Relaxed structures from a DFT study of anatase TiO2 (I41/amd) with Si on 6.25% of the Ti sites (1.8×10²¹ cm⁻³); periodic array of neutral dopants, at the undoped r2SCAN lattice

They can include metastable forms, forms that only their symmetry keeps from distorting, and reference structures, such as a clean host or a free molecule. Many lattices were held, and may come from another functional.

A doped cell (Ti15SiO32), relaxed in r2SCAN on the undoped crystal's lattice:
{"group": "I-4m2", "cell": {"a": 7.555, "c": 19.16}, "sites": [["O", "4e", 0, 0, 0.1042], ["O", "4e", 0, 0, 0.4072], ["O", "4f", 0, 0.5, 0.1056], ["O", "4f", 0, 0.5, 0.5986], ["O", "8i", 0, 0.2399, 0.5162], ["O", "8i", 0, 0.2488, 0.727], ["O", "8i", 0, 0.2491, 0.2285], ["O", "8i", 0, 0.2494, 0.022], ["O", "16j", 0.2481, 0.2505, 0.6456], ["Si", "2b", 0, 0, 0.5], ["Ti", "2a", 0, 0, 0], ["Ti", "4f", 0, 0.5, 0.0031], ["Ti", "8h", 0.248, 0.252, 0.75], ["Ti", "8i", 0, 0.2489, 0.1257], ["Ti", "8i", 0, 0.249, 0.6206]]}
